How well do first-principles methods describe In2S3 (R-3c)?

Volume
- calculated, a learned potential, on a structure that the potential relaxed and DFT didn't, by a learned potential, on a structure that it relaxed and DFT didn't: 21.6 Å³/atom
- measured: 21.83 Å³/atom (diffraction)